Simulation summary

When TiW₄Si₃ (space group No. 140) is calculated with r2SCAN, the volume is 14.4 Å³ per atom.
We ran r2SCAN on Be₃B₂ (space group No. 167) and found that its volume is 7.7 Å³ per atom.
When CuRhO₂ (space group No. 53) is calculated with r2SCAN+U, the volume is 11.5 Å³ per atom. Measurements on CuRhO2 (R-3m) find a volume of 11.71 Å³/atom (diffraction).
We ran HSE06 on ZnAl₂Te₄ (space group No. 7) and found that its volume is 31.3 Å³ per atom.
We ran r2SCAN on Zn₃WS₄ (space group No. 215) and found that its volume is 19.9 Å³ per atom.
When GaGe₂Bi (space group No. 122) is calculated with r2SCAN+rVV10, the volume is 27.1 Å³ per atom.
We ran r2SCAN+rVV10 on Pb₅Bi₂Te₈ (space group No. 12) and found that its volume is 34.8 Å³ per atom.
We ran r2SCAN on Na₂Ni₂Co₃AlO₁₂ (space group No. 157) and found that its volume is 10.1 Å³ per atom.